In7Pd3 (space group Im-3m); DFT-r2SCAN; Pd 4d projected DOS at the Fermi level (states/eV per Pd atom) 0.067; In 5s projected DOS at the Fermi level (states/eV per In atom) 0.043; In 5p projected DOS at the Fermi level (states/eV per In atom) 0.16
SnAgZr (space group Pnma); DFT-r2SCAN; DOS at the Fermi level 0.38 per eV per atom
Li3CaReN3 (space group R-3); DFT-r2SCAN; unsigned quadrupole coupling constant (QCC) of Ca 2.05 MHz; highest ν_NQR(Ca) 0.440 MHz; Vzz(Re) 19.5 ×10²¹ V/m²; ηQ(Re) 0.00; unsigned quadrupole coupling constant (QCC) of Re 915 MHz; highest ν_NQR(Re) 274 MHz
Nb4Ru5Ir (space group P-1); DFT-r2SCAN; n(Nb 4d) per atom summed over filled states 4.0; centre of gravity of the occupied Nb 4d states with respect to the Fermi energy -3.02 eV; n(Ru 4d) per atom summed over filled states 7.3; centre of gravity of the occupied Ru 4d states with respect to the Fermi energy -2.74 eV; n(Ir 5d) per atom summed over filled states 7.9; centre of gravity of the occupied Ir 5d states with respect to the Fermi energy -3.43 eV
Sn2Zn4Ba3 (space group C2/m); DFT-r2SCAN; resistivity–mean free path product along the worst axis 77.4 ×10⁻¹⁶ Ω m²; transport spin polarization Pt -4 %
Co4Ti4Ge7 (space group I4/mmm); DFT-r2SCAN; calculated bandgap 0.00 eV
InYTl2Cl6 (space group R3); r2SCAN + spin-orbit coupling; spin-splitting energy ΔE (VB) 0.00 meV; spin splitting of the conduction band 120 meV
LiAg2AsBr6 (space group R3); r2SCAN+rVV10; minimum As–Br interatomic distance 2.63 Å; minimum Li–Br interatomic distance 2.65 Å; minimum Ag–Br interatomic distance 2.80 Å
In2Rb2As3 (space group C2/m); r2SCAN+rVV10; As–As nearest-neighbor distance 2.44 Å; minimum In–As interatomic distance 2.67 Å; minimum Rb–As interatomic distance 3.39 Å
Sn2MgLa6S14 (space group P3); r2SCAN + spin-orbit coupling; SOC-induced split-off energy of the valence band 0.14 eV; spin-splitting energy ΔE (VB) 0.00 meV; spin splitting of the conduction band 6 meV
Ni4Ca2Ge3P (space group P-4m2); DFT-r2SCAN; volume per atom 15.8 Å3/atom
Ga5Cs8H15 (space group Fd-3); DFT-r2SCAN; n(H 1s) per atom summed over filled states 1.3; hydrogen 1s band centre (filled states only, valence band top at zero) -2.49 eV
NbRh5 (space group Cmmm); DFT-r2SCAN; wavelength of the reflectance dip 510 nm; reflectivity at the dip 66 %
EuO4N (space group Aem2); r2SCAN+rVV10; mh* along b 1.1 m₀; hole effective mass along c 3.3 m₀
Ga2ZnCuCa (space group I-4m2); DFT-r2SCAN; R at λ = 450 nm 46 %; R at λ = 550 nm 57 %; R at λ = 633 nm 61 %; R at λ = 650 nm 61 %
Ga5NiCa (space group P4/mmm); DFT-r2SCAN; DOS at the Fermi level 0.29 per eV per atom
NbMnCa2O6 (space group P21/m); r2SCAN+U; mean Ca Bader volume 11.4 Å^3; mean Mn Bader volume 8.1 Å^3; mean Nb Bader volume 8.7 Å^3; mean O Bader volume 13.0 Å^3
Ga4PtRu2 (space group I4/mmm); DFT-r2SCAN; volume per atom 15.2 Å3/atom
PdSeS (space group P212121); DFT-HSE06; calculated lowest direct bandgap 1.54 eV; calculated band gap with SOC 0.81 eV; vs experimental value: PdSeS (PdS2 type): band gap = 0.65 eV; PdSeS (alloy, Pbca): band gap = 0.65 eV
NiTaTe2 (space group Pmna); r2SCAN+rVV10; mean Ni Bader volume 12.4 Å^3; mean Ta Bader volume 14.9 Å^3; mean Te Bader volume 31.6 Å^3
PdCrO2 (space group R-3m); r2SCAN+U; largest local spin moment inside an integration sphere 2.39 μ_B; vs experimental value: ordered moment = 2.2 μB (for Cr, at 2 K, by neutron diffraction, on a single crystal)
BaGa4O7 (space group P63/m); DFT-r2SCAN; mh* (ab plane) 1.9 m₀; hole effective mass along c 11 m₀
Ru6Sc5Si (space group Immm); DFT-r2SCAN; minimum Ru–Si interatomic distance 2.62 Å; minimum Sc–Ru interatomic distance 2.63 Å
Zn2IrRuCo2Ta2 (space group P-4m2); DFT-r2SCAN; mean interband ε″ (800–2500 nm) 24
Ag4Mg6Y (space group P-6m2); DFT-r2SCAN; absorption cross section per unit volume of a small sphere in water from 400 to 700 nm 19 μm²/μm³; absorption cross section per unit volume of a small sphere in water from 700 to 1350 nm 3.5 μm²/μm³
Ga2AuHf2 (space group P4/mbm); DFT-r2SCAN; volume per atom 17.9 Å3/atom
FeMn2Ge5 (space group P-4n2); DFT-r2SCAN; average QTAIM charge of Mn 0.41 e; average QTAIM charge of Fe 0.17 e; average QTAIM charge of Ge -0.20 e
B2 AuLu (space group Pm-3m); DFT-r2SCAN; n(Lu 5d) per atom summed over filled states 2.2; centre of gravity of the occupied Lu 5d states with respect to the Fermi energy -2.99 eV; n(Lu 4f) per atom summed over filled states 14; centre of gravity of the occupied Lu 4f states with respect to the Fermi energy -5.50 eV; n(Au 5d) per atom summed over filled states 9.5; centre of gravity of the occupied Au 5d states with respect to the Fermi energy -5.21 eV
PtFe5 (space group P4/mmm); DFT-r2SCAN; DOS at the Fermi level 0.54 per eV per atom
Ba4TeS3 (space group Cmmm); r2SCAN+rVV10; Vzz(Te) 1.54 ×10²¹ V/m²; ηQ(Te) 0.67
Na2PdSe2O6 (space group C2/m); r2SCAN + spin-orbit coupling; SOC-induced split-off energy of the valence band 0.26 eV; spin-splitting energy ΔE (VB) 0.00 meV; VB spin-splitting coefficient α 0.00 eV Å; spin splitting of the conduction band 0.00 meV; conduction band spin splitting parameter αc 0.00 eV Å
AlIn2AuBa (space group I4mm); DFT-r2SCAN; unsigned quadrupole coupling constant (QCC) of In 165 MHz; highest ν_NQR(In) 27.4 MHz; Vzz(Al) -1.10 ×10²¹ V/m²; ηQ(Al) 0.00; unsigned quadrupole coupling constant (QCC) of Al 3.89 MHz; highest ν_NQR(Al) 1.17 MHz